## monoclinic Ge8S3Se2Te3 [C2/m, No. 12]
PBEsol results
formation enthalpy: -0.18 eV atom⁻¹

## monoclinic Li2FeV3O10 [Pm, No. 6]
r2SCAN results
highest spin magnetic moment among all atomic sites: 3.920 Bohr magnetons

## 2Ha-TaSe2
PBE+D3(BJ) results
mean density of states in a window of roughly ±0.2 eV centred on EF: 0.814 states/eV per atom
relative energy vs. the R3m polymorph: 5.66 meV per atom

## Pt [Fm-3m]
PW91 results
single-crystal elastic constant C44: 61.43 GPa
Poisson's ratio (Voigt–Reuss–Hill average): 0.399
speed of sound (longitudinal, polycrystalline): 3.929 km s⁻¹
transverse wave speed cT in a polycrystalline solid: 1.610 km s⁻¹
θD^el: 216.4 K
expt.: C44 = 73.4 GPa (single crystal, 300 K, inelastic X-ray scattering), Poisson's ratio = 0.39 (298 K, annealed), longitudinal speed of sound = 3.96 km/s (298 K), transverse speed of sound = 1730 m/s (293 K), Debye temperature = 220 K (calorimetric, from heat capacity at moderate temperatures)

## FePdB2 [I-4m2], on the lattice of FeNiB2
PBE results
mean nearest-neighbour (NN) spacing: 1.921 Å
⟨d⟩ from the Pd site to its 7 NNs: 2.243 Å

## monoclinic Y2ScInN4 [Cm, No. 8], uniaxially strained by -1.5% along [100]
PBE results
computed min. direct gap: 1.415 eV

## orthorhombic YGa3N4 [Cmmm, No. 65]
MACE-MPA-0 (machine-learned potential) results
atomic volume: 11.1 Å³ per atom

## WMo [Cmmm], +1.5% biaxial strain in the (010) plane
PET-OMAD-S (machine-learned potential) results
strain energy Es: 8.809 meV per atom
avg. in-plane stress (+ = tension): 5.880 GPa

## trigonal Hf2S2SeTe [P3m1, No. 156]
rev-vdW-DF2 results
atomic volume: 24.5 Å³ per atom

## monoclinic ordered In2S1.5Te1.5 [Cm, No. 8]
PBE+D3(BJ) results
a-axis lattice constant: 19.21 Å
lattice parameter b: 4.036 Å
lattice constant c: 7.039 Å
volumetric mass density: 5.757 g/cc
mean nearest-neighbour (NN) spacing: 2.621 Å
conventional-cell β: 97.34 degrees

## tetragonal PtHg2 [P4/mmm, No. 123], uniaxially strained by +1.5% along [110]
WC results
mean density of states in a window of roughly ±0.2 eV centred on EF: 0.339 states/eV per atom
Fermi-surface average of vF: 9.065 10⁵ m/s

## alpha-Sr2CrO4
SevenNet-l3i5 (machine-learned potential) results
atomic volume: 13.4 Å³ per atom
expt.: Sr2CrO4 (Pna21): volume = 14.80 Å³/atom (diffraction)